Benchmark for Hg2TeO3 (Pma2)

Volume. Calculations give 19.63 Å³/atom with r²SCAN+D3(BJ), 20.36 Å³/atom with rVV10, 20.81 Å³/atom with MACE-MPA-0+D3(BJ) (machine-learned potential), 20.05 Å³/atom with r²SCAN+D4, 19.43 Å³/atom with r²SCAN+rVV10 and 20.03 Å³/atom with PBE+D3(BJ). In the lab it is 19.69 Å³/atom (diffraction).

Density. Calculations give 8.22 g/cm³ with r²SCAN+rVV10, 7.96 g/cm³ with r²SCAN+D4, 8.122 g/cm³ with r²SCAN+D3(BJ) and 7.84 g/cm³ with rVV10. In the lab it is 8.12 g/cm³ (magnolite, X-ray).